Calculated properties

According to r2SCAN, InCl (Cmcm) (+1.5% biaxial strain in the (001) plane) has a volume of 29.9 Å³/atom. When unstrained InCl (P213) is measured, the volume is 29.56 Å³/atom (diffraction). According to r2SCAN, Hf2Zr2CN3 (Pmmm) has a volume of 12.1 Å³/atom. According to r2SCAN, In3GaP2Sb2 (C2) has a volume of 28.5 Å³/atom. According to r2SCAN, monoclinic Ga2S3 (Cc) has a volume of 22.0 Å³/atom. Measurements on Ga2S3 (Cc) find a volume of 21.34 Å³/atom (294 K, diffraction). At the PBEsol level, Zr4SiGe7 (Cm) shows a volume of 17.6 Å³/atom. At the SOGGA level, Co3PtSi8 (Pm-3m) shows a volume of 13.2 Å³/atom. According to LDA, MoN (P6_3/mmc) (uniaxially strained by -0.75% along [0001]) has a volume of 9.7 Å³/atom. Experimentally, unstrained MoN (P63mc) has a volume of 10.01 Å³/atom (diffraction). At the MACE-MPA-0 (machine-learned potential) level, Cu2ZrTe3 (C2/m) (at p = 6 GPa) shows a volume of 22.6 Å³/atom.